Simulation summary

Q: What does HSE give for orthorhombic YPd (Cmcm) (+1.2% axial strain in the [010] direction)?
A: The lowest zone-center optical phonon frequency (negative if imaginary) is 90.46 cm^-1.

Task: estimate the WC result for orthorhombic WTi2C3 (Amm2).
Answer: D(E) averaged from about 0.2 eV below to about 0.2 eV above E_F 0.734 states/eV per atom

Task: estimate the PET-OMat-S (machine-learned potential) result for FeNi4Ge3 (P4/mmm).
Answer: single-crystal elastic constant C11 136.8 GPa, single-crystal elastic constant C12 144.3 GPa, single-crystal elastic constant C13 120.2 GPa, single-crystal elastic constant C33 173.6 GPa and single-crystal elastic constant C44 11.99 GPa

Q: What does r²SCAN give for D019 WIr3 (P63/mmc)?
A: The unit cell dimension a is 5.508 angstrom, the length of lattice vector c is 4.398 angstrom, the crystallographic density D_x is 21.86 g/cc and the average distance from each atom to its closest neighbor is 2.713 angstrom.
Experimentally, it has a = 5.496, c = 4.39 Å (diffraction).

Q: What does r²SCAN give for NbMnRuIr (F-43m) (+1% biaxial strain in the (111) plane)?
A: The V/N is 15 Å³/atom.

Q: What does HSE give for monoclinic Mg2Ge2PBi3 (C2) (sheared by +2.25% between the [001] and [010] axes) (remark: doubtful: the gap is so narrow that the bands may be crossed or inverted)?
A: The calculated band-gap energy is 0.1 eV.

Q: What does r²SCAN give for hexagonal potassium peroxide (KO) (P63/mmc) (remark: without LO-TO splitting)?
A: The top zone-centre optical mode is 795 cm^-1.
Experiment gives KO (Cmce) a highest zone-centre phonon of 762 cm⁻¹ (powder, Raman).

Q: What does DFT-LDA give for antifluorite rubidium oxide?
A: The calculated band-gap energy is 1.3 eV.

Task: estimate the DD-RSH-CAM result for GaAlN2 (Pmc21) (-2% biaxial strain in the (001) plane).
Answer: calculated lowest direct band-gap energy E_dir 5.135 eV

Task: estimate the SevenNet-0 (machine-learned potential) result for tetragonal AgMg2GaO4 (I-42m).
Answer: V/N 13 Å³/atom

Task: estimate the r²SCAN result for monoclinic Cu2CdSiSTeSe2 (Cm).
Answer: hole eff. mass (directional harmonic avg.) 0.321 m₀, Γ-point frequency of the computational cell's topmost phonon branch 454.4 cm^-1 and Cu2CdSiSTe3–Cu2CdSiSSe3 mixing energy (Cm endmembers as reference) 6.716 meV per atom

Q: What does GGA-PBEsol give for monoclinic AuAsTe4 (C2/m) (+0.75% axial strain in the [100] direction)?
A: The maximum first-shell Au–neighbour separation r_max is 2.844 angstrom and the ⟨ε_⊥⟩ is -0.307 %.

Q: What does PET-OMAD-S (machine-learned potential) give for rhombohedral Mo4Sn3PbO16 (R3)?
A: The V/N is 16 Å³/atom.

Q: What does GGA-PBEsol give for monoclinic MgCd5S6 (Cm) ((010) biaxial strain, ε = -3.6%)?
A: The lowest zone-center optical phonon frequency (negative if imaginary) is 37.67 cm^-1.

Task: estimate the GGA-PBEsol result for orthorhombic ordered InP0.8Sb0.2 (Imm2).
Answer: Hill-averaged shear modulus G_H 29.12 GPa, isotropic Young's modulus in the Voigt–Reuss–Hill (VRH) scheme 75.21 GPa, Voigt-Reuss-Hill Poisson ratio ν_VRH 0.291, Vickers hardness H_V from an empirical formula 4.397 GPa, polycrystalline longitudinal elastic wave velocity v_l 4.431 km/s and polycrystalline transverse sound velocity 2.405 km/s

Task: estimate the HSEsol result for rock-salt tantalum carbide (+4.5% axial strain in the [110] direction) (remark: doubtful).
Answer: strain energy E_s 35.07 meV per atom

Task: estimate the SevenNet-l3i5 (machine-learned potential) result for tetragonal BaCdPt2Ga (I-4m2) (remark: without LO-TO splitting).
Answer: top zone-centre optical mode 145 cm^-1

Q: What does r²SCAN give for tetragonal Sr2SF2 (I4/mmm)?
A: The E_form is -3.5 eV atom⁻¹.

Task: estimate the rigid-ion Morse (force field) result for rock-salt strontium oxide (Fm-3m) (sheared by +2.4% between the [001] and [110] axes) (remark: without LO-TO splitting).
Answer: top zone-centre optical mode 301 cm^-1
In the lab, unstrained SrO (Fm-3m) shows a highest zone-centre phonon of 227 cm⁻¹ (infrared dielectric response).

Q: What does HSE give for WZrTa2Ge2 (I4mm) (on the lattice of HfZrTa2Ge2)?
A: The calculated band-gap energy is 0.0 eV.

Q: What does GFN1-xTB (tight binding) give for tetragonal ordered InP0.5As0.25Sb0.25 (I-4)?
A: The Hill-averaged shear modulus G_H is 14.88 GPa, the isotropic Young's modulus in the Voigt–Reuss–Hill (VRH) scheme is 41.18 GPa, the single-crystal elastic constant C11 is 74.39 GPa, the single-crystal elastic constant C12 is 51.54 GPa, the single-crystal elastic constant C13 is 52.08 GPa and the single-crystal elastic constant C33 is 72.37 GPa.

Task: estimate the LDA+U result for monoclinic lead metavanadate (PbV2O6) (C2/m) (remark: doubtful: it relaxed to a cell whose proportions differ from the given one's by over 8%).
Answer: calculated lowest direct band-gap energy E_dir 1.821 eV
As measured, PbV2O6 (Pnma) has a band gap of 2.6 eV.

Task: estimate the HSE result for hexagonal Sr2Al3Ge (P-6m2).
Answer: D(E) averaged from about 0.2 eV below to about 0.2 eV above E_F 0.340 states/eV per atom

Q: What does SevenNet-l3i5 (machine-learned potential) give for Cd3Zn2SeS3Te (Cm)?
A: The V/N is 26 Å³/atom.

Task: estimate the r2SCANh result for orthorhombic ordered In0.25Ga0.75P (Pmm2).
Answer: calculated lowest direct band-gap energy E_dir 2.271 eV

Task: estimate the PET-OMat-S (machine-learned potential) result for orthorhombic Ba2Rh2Zn (Immm).
Answer: Hill-averaged shear modulus G_H 17.94 GPa, isotropic Young's modulus in the Voigt–Reuss–Hill (VRH) scheme 46.82 GPa, Voigt-Reuss-Hill Poisson ratio ν_VRH 0.305, polycrystalline longitudinal elastic wave velocity v_l 3.016 km/s, polycrystalline transverse sound velocity 1.598 km/s and elastic-constant Debye temperature T_D 179.9 K

Q: What does r²SCAN give for rhombohedral Ge2MnSe4 (R-3m) (under 1 GPa)?
A: The D(E) averaged from about 0.2 eV below to about 0.2 eV above E_F is 0.380 states/eV per atom, the DOS spin polarization near E_F is 48.50 % and the largest single-site spin moment (m_max) is 3.925 μB.

Task: estimate the HSE result for KZnAs (P63/mmc).
Answer: calculated band-gap energy 1.1 eV

Task: estimate the DFT-LDA result for trigonal MgCdZn4Te6 (P3m1).
Answer: E_form -0.5 eV atom⁻¹

Q: What does GGA-PBEsol give for tetragonal Y2NiZnC (P4/mmm)?
A: The D(E) averaged from about 0.2 eV below to about 0.2 eV above E_F is 0.811 states/eV per atom, the Hill-averaged shear modulus G_H is 50.51 GPa, the isotropic Young's modulus in the Voigt–Reuss–Hill (VRH) scheme is 130.8 GPa, the single-crystal elastic constant C11 is 199.2 GPa, the single-crystal elastic constant C12 is 33.56 GPa and the single-crystal elastic constant C13 is 61.18 GPa.

Q: What does HSE give for tetragonal NaAgAl2S4 (I-4) (remark: doubtful: two programs disagree under PBEsol)?
A: The V/N is 22 Å³/atom.

Q: What does vdW-DF3-opt1 give for tetragonal CaCu2P4 (I4/mmm)?
A: The D(E) averaged from about 0.2 eV below to about 0.2 eV above E_F is 0.338 states/eV per atom.